DFT results

crystal	symmetry	case	theory	remark	result	experiment
Li4PbSe2I2	P4/mmm	+3.6% uniaxial strain along [100], other dimensions held	HSE06@PBE	-	theoretical energy gap 1.3 eV	-
Cs2ZnSeSO6	R-3m, #166	+1% biaxial strain in the (0001) plane	LDA	-	strain energy 1.687 meV/atom; ⟨σ∥⟩ (tension positive) 1.678 GPa	-
Ti3P-type Ta3Si	-	-	PBEsol	-	theoretical energy gap 0.0 eV	Ta3Si (A15, Pm-3n): band gap 0 eV (a metal, no gap)
yttrium tantalate	P-4m2, #115	at 6 GPa	PW91	-	theoretical Eg^dir 2.911 eV	YTaO4 (C2/c) at ambient pressure: optical gap 5.0 eV (single crystal, absorption edge from Tauc plots of polarized transmittance)
B2NP	P-6m2, #187	-	LDA	-	orientationally averaged effective hole mass (harmonic average) 0.080 m_0	-
CaZnO2	R-3m, #166	R3m order with 50% unlike pairs	rigid-ion Morse (force field)	-	atomic volume 11 Å3/atom	-
orthorhombic sodium hydroxide	-	-	PBEsol	-	shear modulus (VRH average) 14.44 GPa; Hill-averaged Young's modulus 37.29 GPa; relative energy E_rel (reference: P21/m structure) -0.01 meV/atom	-
WPtSe4	-	isolated sheet	PET-OMat-S (machine-learned potential)	-	formation energy per atom -0.2 eV atom⁻¹	-
Nb3Sb	Pm-3n, #223	+2% biaxial strain in the (111) plane, other dimensions held	PET-OMat-S (machine-learned potential)	-	strain energy 14.74 meV/atom; ⟨σ∥⟩ (tension positive) 6.017 GPa	-
ZrSi5C4Ge2	P3m1, #156	-	r2SCAN	-	density of states within about 0.4 eV of the Fermi energy 0.245 states/eV per atom	-
TaVSe5	I4mm, #107	-	PBE+U	-	density of states within about 0.2 eV of the Fermi energy 0.619 states/eV per atom	-
RuGe	F-43m, #216	-	PET-OMat-S (machine-learned potential)	-	relative energy E_rel (reference: P213 structure) 797.6 meV/atom	-
Hg2Ga	P-62m	-	PET-OMat-S (machine-learned potential)	-	bulk modulus K 27 GPa	-
divanadium hydride	C222, #21	-	PET-MAD-S 1.6 (machine-learned potential)	-	atomic volume 10 Å3/atom	-
cubic Rb3Bi	-	-	LDA	doubtful: the gap is so narrow that the bands may be crossed or inverted	theoretical energy gap 0.1 eV	-
MnFeP2	Cm, #8	-	PBEsol	-	density of states within about 0.4 eV of the Fermi energy 0.736 states/eV per atom; spin polarization near the Fermi level -13.07 %; highest spin magnetic moment among all atomic sites 0.604 μB; relative energy vs. Pmn21 ordering 4.520 meV/atom	-
gallium trifluoride	R-3c, #167	-	rSCAN	doubtful	orientationally averaged effective hole mass (harmonic average) 4.459 m_0	-
2D layered cesium antimony iodide	-	-	PBE	-	a 8.664 Å; unit-cell parameter c 10.64 Å; crystallographic density Dx 4.283 g/cm^3; mean nearest-neighbour (NN) spacing 3.268 Å; minimum first-shell distance around I 2.916 Å; longest I–neighbour distance in the first coordination sphere 3.182 Å	a = 8.407, c = 10.399 Å (layered polymorph, 300 K, powder XRD)
CdZn3S2Te2	Cmm2, #35	-1% biaxial strain in the (010) plane	Stillinger-Weber (force field)	-	strain energy 2.088 meV/atom; ⟨σ∥⟩ (tension positive) -1.338 GPa	-
gamma-iron	-	-	PET-OMat-S (machine-learned potential)	not the ground state	atomic volume 10 Å3/atom	volume 11.58 Å³/atom (diffraction)
gold monochloride	P6_3mc, #186	-	r2SCAN	-	softest optical mode frequency at q = 0 (negative if unstable) -76.17 cm⁻¹	-
ZrPtSe4	-	isolated sheet	PBEsol	-	formation energy per atom -0.7 eV atom⁻¹	-
Ba3ZrTi2O9	Cmmm	-	PBEsol	doubtful: it includes the strain energy of another functional's geometry	formation energy per atom -3.2 eV atom⁻¹	-
W2Mo2Se5Te3	P3m1, #156	-	rev-vdW-DF2	-	a 3.388 Å; unit-cell parameter c 26.90 Å; crystallographic density Dx 8.305 g/cm^3; mean nearest-neighbour (NN) spacing 2.596 Å; minimum first-shell distance around Te 2.716 Å; longest Te–neighbour distance in the first coordination sphere 2.721 Å	-
RuAg4	P-1, #2	-	PBE	not the ground state	net magnetic moment μ 0.0 μB/atom	-
PtNi6CuAl8	Pmmm	-	PET-OMat-S (machine-learned potential)	-	formation energy per atom -0.6 eV atom⁻¹	-
Ca5Ge3H	I4/mcm, #140	-	r2SCAN	doubtful: it includes the strain energy of another functional's geometry	formation energy per atom -0.7 eV atom⁻¹	-
lead hafnate	I4/m, #87	-	PBEsol	-	theoretical energy gap 2.3 eV	PbHfO3 (perovskite, Pbam): band gap 3.4 eV (optical measurement)
KLaSn2O6	P4/mmm, #123	started as P4/mmm	r2SCAN+rVV10	-	theoretical Eg^dir 2.887 eV	-
Mn2HgTe3	I-4m2, #119	spins alternating (100) planes	PBE	doubtful: it includes the strain energy of another functional's geometry	energy relative to the FM-initialized state -81.60 meV per Mn atom	-
2H-tungsten telluride	-	-	r2SCAN+rVV10	-	atomic volume 26 Å3/atom	-
B82 Ni2In	-	at 3 GPa	PBEsol	doubtful: the average over energy may be far from the value at the Fermi level itself, and can even change the other way	density of states within about 0.2 eV of the Fermi energy 0.666 states/eV per atom	-